First-principles data

[rigid-ion Morse (force field)] GeSi2O6 [C222], -2.25% uniaxial strain along [001]: strain-induced change in total energy = 1.996 meV/atom, applied uniaxial stress (σ > 0 for tension) = -1.841 GPa
[PET-OMat-S+D3(BJ) (machine-learned potential)] ZnGeN2 [P3m1], +2.25% (0001) biaxial strain (remark: without LO-TO splitting): highest Γ-point phonon frequency = 732 cm^-1 [expt.: unstrained ZnGeN2 (Pna21): highest zone-centre phonon 785.9 cm⁻¹ (single crystal, polarized micro-Raman)]
[HSE06@PBE] PbF2 [P4_12_12], lattice parameters set to SnF2 values: calculated direct gap Eg,dir = 5.464 eV [expt.: unstrained PbF2 (Fm-3m): band gap 5.84 eV (298 K, reflectance)]
[HSE06@PBE] PdK2C2 [P-3m1], lattice parameters set to Rb2PdC2 values: calculated direct gap Eg,dir = 2.195 eV [expt.: unstrained PdK2C2 (P-3m1): smallest direct gap 2.55 eV (powder, diffuse reflectance)]